Calculated properties

tetragonal Sn3ZnO4 [I4mm], isolated sheet, 1L by DFT (LDA) (remark: doubtful) => CBM depth below vacuum 2.9 eV
monoclinic ordered SnS1.75Se0.25 [Cm], As_S defect (site 3 of 7), 7.14% As substitution by r2SCAN+D3(BJ) => a-axis length 24.84 Å, b-axis length 3.682 Å, c-axis length 6.385 Å, ⟨d⟩ from the doped site to its 3 NNs 2.724 Å, relative change in volume per atom 0.294 %
Li3InGa, film with its surfaces parallel to the (11-20) planes, about 9 Å thick, with mercury in place of the outermost indium by RPBE => electron work function 3.6 eV
cubic ordered Mg0.75Zn0.25O [Pm-3m], Ga_Mg defect, 1-in-12 replacement by DFT-r2SCAN => energy of substitution 4.9 eV
orthorhombic Cs3BrI2(100) surface [Cmmm], 6.3 Å slab by DFT-PBEsol => ionization potential 4.9 eV
tetragonal Li4Cu3AgS4 [I-42m] by DFT-PBEsol => computed energy band gap 0.3 eV
tetragonal CaCo2P2 [I4/mmm], Vac_Ca⁰ defect, 25-atom simulation cell, with respect to the elemental phases by DFT (LDA) (remark: doubtful: it includes the strain energy of another functional's geometry) => energy of formation 3.6 eV
monoclinic CaCdC2O6 [P2_1/c] by DFT-r2SCAN => atomic volume 12 Å3/atom
ZrO2, (001) film, about 8 Å thick by DFT-PBEsol => computed energy band gap 3.0 eV
tetragonal Al3Sb2P(100) surface [I-4m2], 10.6 Å slab by PET-OMAD-S (machine-learned potential) => surface energy 0.7 J/m2
orthorhombic Ta2O5(010) surface [Cmmm], 13.0 Å slab by WC => CBM depth below vacuum 5.0 eV [observed: Ta2O5 (phase not stated): electron affinity 3.3 eV]
orthorhombic W3SiGe5 [Fmm2] by SevenNet-l3i5 (machine-learned potential) => atomic volume 15 Å3/atom
rock-salt LaAs [Fm-3m] by DFT-PBEsol (remark: doubtful) => density of states N(E) averaged over approximately E_F ± 0.2 eV 0.099 states/eV per atom
SiC, sheet by GFN1-xTB (tight binding) => mean in-plane stiffness (2D Young's modulus) 124.5 N/m
MnP-type PtSi by DFT (LDA) => density of states N(E) averaged over approximately E_F ± 0.2 eV 0.232 states/eV per atom
monoclinic AlInB4N3P3 [Cm] by PBE+D4 => density of states N(E) averaged over approximately E_F ± 0.4 eV 0.127 states/eV per atom
orthorhombic NaCoF4(010) surface [Cmmm], 10.7 Å slab by PBEsol+U => magnetic moment 0.7 μB/atom
δ-GaSe, isolated sheet, 3-layer-thick film by DFT-HSE06 => computed energy band gap 2.1 eV [observed: GaSe (P63mc): band gap 3.5 eV (film, 1 layer, 77 K, scanning tunnelling spectroscopy)]
MoSi2-type Ti2Zn [I4/mmm], neutral Ti vacancy, 27-atom cell, Zn-rich by DFT (LDA) (remark: doubtful: it includes the strain energy of another functional's geometry) => energy of formation 2.6 eV
ZrSn2Se5S, isolated sheet by DFT-PBEsol => formation enthalpy -0.7 eV per atom
orthorhombic PdNiSi2(100) surface [Pmn2_1], 6.8 Å slab by DFT-PBE (remark: doubtful: it includes the strain energy of another functional's geometry) => surface energy 1.5 J/m2
orthorhombic CoAuSi2(100) surface [Pmn2_1], 5.3 Å slab by vdW-DF-cx => density of states N(E) averaged over approximately E_F ± 0.2 eV 0.496 states/eV per atom
monoclinic WMo2ReS8 [Pm], isolated sheet, 2-layer-thick film by DFT-PBEsol => density of states N(E) averaged over approximately E_F ± 0.2 eV 0.398 states/eV per atom
TiSi [Cmmm], Sc substituting for Ti, 1 in 16 by DFT-r2SCAN => energy of substitution 0.3 eV
orthorhombic ordered WS1.5Te0.5 [Pmn2_1], Br_Te defect, 1-in-4 replacement by PBE+D3(BJ) => energy of substitution 0.5 eV
trigonal CoNi2O3(10-10) surface [P-3m1], 5.0 Å slab by DFT-PBEsol => density of states N(E) averaged over approximately E_F ± 0.2 eV 1.051 states/eV per atom, spin polarisation near the Fermi level -21.67 %, largest local magnetic moment (spin contribution) 1.146 μ_B
trigonal BiVC2 [P3m1], isolated sheet, 2-layer-thick film by DFT (LDA) (remark: doubtful) => electron work function 4.4 eV
rhombohedral Sb2Se3 [R-3m], isolated sheet, 1L by r2SCAN+rVV10 => CBM depth below vacuum 4.8 eV [observed: Sb2Se3 (Pnma): electron affinity 4.15 eV]
anti-CdI2-type Ta2C, N_C defect, 1-in-9 replacement by DFT-PBEsol => energy of substitution -1.2 eV
RuCuAl4 [R-3m], (11-20) surface, 6.2 Å film by revPBE (remark: doubtful: it includes the strain energy of another functional's geometry) => surface energy 1.4 J/m2
orthorhombic CuSe2(010) surface, 15.3 Å slab by DFT-PBEsol => surface energy 0.3 J/m2
α-PbO2-type GeO2 [Pbcn], (100) surface, 6.6 Å film by DFT-PBE => ionization potential 8.4 eV